First-principles data

## VCuNi (P-6m2, no. 187)
r²SCAN+rVV10 results
near-Fermi-level density of states (DOS, window half-width ≈ 0.2 eV): 0.806 states/eV per atom
average electron speed at the Fermi level: 3.161 10⁵ m/s

## Ge3S2Se2Te2 (P3m1)
DFT (r2SCAN) results
near-Fermi-level density of states (DOS, window half-width ≈ 0.2 eV): 0.501 states/eV per atom

## D019 Fe3Ga, under biaxial strain of +0.8% in the (10-10) plane
DFT (r2SCAN) results
near-Fermi-level density of states (DOS, window half-width ≈ 0.2 eV): 0.496 states/eV per atom
near-EF spin polarization: -29.09 %
max. atomic spin moment ms: 2.675 μB
energy relative to the unstrained structure: -4.804 meV/atom
mean biaxial stress (tension positive): -3.533 GPa
measured: unstrained Fe3Ga (Fm-3m): ordered moment 2.5 μB (for Fe)

## PdCu2Ag (P4/mmm)
DFT (PBEsol) results
near-Fermi-level density of states (DOS, window half-width ≈ 0.2 eV): 0.266 states/eV per atom
shear modulus (VRH average): 48.49 GPa
polycrystalline Young's modulus (Hill): 132.1 GPa
second-order elastic constant C11: 221.2 GPa
second-order elastic constant C12: 113.3 GPa
second-order elastic constant C13: 149.6 GPa

## LaHf2Ga2 (I4/mmm, no. 139)
hybrid DFT (HSE06) results
near-Fermi-level density of states (DOS, window half-width ≈ 0.2 eV): 0.788 states/eV per atom

## ScTa5 (Cmmm, no. 65)
DFT (PBEsol) results
near-Fermi-level density of states (DOS, window half-width ≈ 0.2 eV): 1.479 states/eV per atom
shear modulus (VRH average): 52.11 GPa
polycrystalline Young's modulus (Hill): 141.3 GPa
direction-averaged Drude plasma frequency: 5.211 eV
mean ρ0 × λ over crystal directions: 7.073 10⁻¹⁶ Ω m²
Poisson's ratio from the Hill-averaged bulk and shear moduli: 0.356

## Ga2NP (P3m1, no. 156), under biaxial strain of -1.2% in the (10-10) plane
DFT-LDA results
remark: doubtful: the average over energy may be far from the value at the Fermi level itself, and can even change the other way
near-Fermi-level density of states (DOS, window half-width ≈ 0.2 eV): 0.073 states/eV per atom

## Fe4TiSi3 (P4/mmm)
r²SCAN-L results
near-Fermi-level density of states (DOS, window half-width ≈ 0.2 eV): 0.239 states/eV per atom